DFT results

[HSE06] V5S8 [C2/m] (remark: doubtful: the moment doesn't fit the electron count, so bands are partly filled on this k-mesh): computed HOMO-LUMO energy gap ΔEHL = 0.000 eV, largest local magnetic moment (spin contribution) = 1.749 μ_B; vs measured: ordered moment = 1.5 μB (for V, neutron diffraction)
[r2SCAN] CuAuPd4 [P4/mmm]: N(E) within ~0.2 eV of EF = 1.212 states/eV per atom
[r2SCAN+D3(BJ)-ATM] GaIn3ScN5 [Imm2], (100) face, 3.4 Å film (remark: doubtful: the cells may differ in a second way, such as a distortion that only some of them made, so their differences needn't come from the stated change): E_vac − E_CBM = 3.68 eV
[MS-PBEl] NiCo3Zr4Si4 [Pm]: N(E) within ~0.4 eV of EF = 0.654 states/eV per atom
[r2SCAN] Cd3SSe2 [Cc], P_S, 1 in 6: a-axis lattice constant = 7.410 Å, b-axis lattice constant = 12.79 Å, unit-cell edge length c = 7.434 Å, average of the 4 shortest interatomic distances from the doping site = 2.514 Å, relative variation of the volume per atom = 0.029 %
[HSE06] NbRb2Cl6 [Fm-3m], Bi_Nb, 1 in 4: ΔE_sub = 0.69 eV
[PBEsol] Al5Pt11 [P2/m]: N(E) within ~0.4 eV of EF = 0.349 states/eV per atom
[HSE06] SnCdAsSb [I212121], neutral Sb_i, 32-atom cell, from the pure elements (remark: doubtful: it includes the strain energy of another functional's geometry): formation energy = 2.89 eV
[r2SCAN] Pt4AuZn10 [C2/m], neutral Au-on-Pt antisite (site 1 of 2), 45-atom cell: N(E) within ~0.4 eV of EF = 0.312 states/eV per atom
[WC] SrHfO3 [R-3], neutral Hf interstitial, 30-atom cell: computed maximum bandgap in the neighbourhood of the Fermi energy = 2.661 eV, computed HOMO-LUMO energy gap ΔEHL = 0.100 eV; vs measured: undoped SrHfO3 (cubic perovskite, Pm-3m): band gap = 6.1 eV
[r2SCAN] Al3AuSc2 [R-3m], neutral Al_Sc, 24-atom cell, from the pure elements: formation energy = 1.82 eV
[rMS-RPBEl] Au4Y [C2/m], (001) face, 9.4 Å film: N(E) within ~0.2 eV of EF = 0.351 states/eV per atom
[PET-OMAD-S (machine-learned potential)] Au6SrBa2 [P6/mmm]: B0 = 51 GPa
[EV93] Ba6S5Te [C2/m], Bi_Te, 1 in 4 (remark: doubtful: differences from other cells or methods may come from unequal k-meshes, smearings or other settings): largest local magnetic moment (spin contribution) = 0.362 μ_B
[r2SCAN] HgMg7S2Te6 [Pm]: V/N = 30.9 Å^3/atom
[PBEsol] Pt2Nb [Immm]: N(E) within ~0.4 eV of EF = 0.554 states/eV per atom
[HSE12s] rock-salt PbPo, (001) face, 9.9 Å film: computed electronic band gap = 0.79 eV
[LDA] inverse perovskite SnCa3O, Bi_Sn, 1 in 8 (remark: doubtful: it includes the strain energy of another functional's geometry): ΔE_sub = -0.10 eV
[r2SCAN] ullmannite-type IrSbS, (001) face, 12.1 Å film: IP = 5.09 eV
[HSE06] SnPb4S4Se [Imm2], (010) face, 8.9 Å film: computed electronic band gap = 1.21 eV
[HSE06] InPd4Y5 [P4/mmm] (remark: doubtful: it includes the strain energy of another functional's geometry): formation energy from the elements = -0.95 eV/atom
[r2SCAN] Rb4IrO4 [C2/m] (remark: doubtful): harmonic mean of the directional hole effective masses = 7.487 m_e
[LDA] LaCaO4 [Cm] (remark: doubtful: it includes the strain energy of another functional's geometry): formation energy from the elements = -2.71 eV/atom
[r2SCAN] In3Se2S2 [C2/m]: shortest interatomic distance d_min = 2.661 Å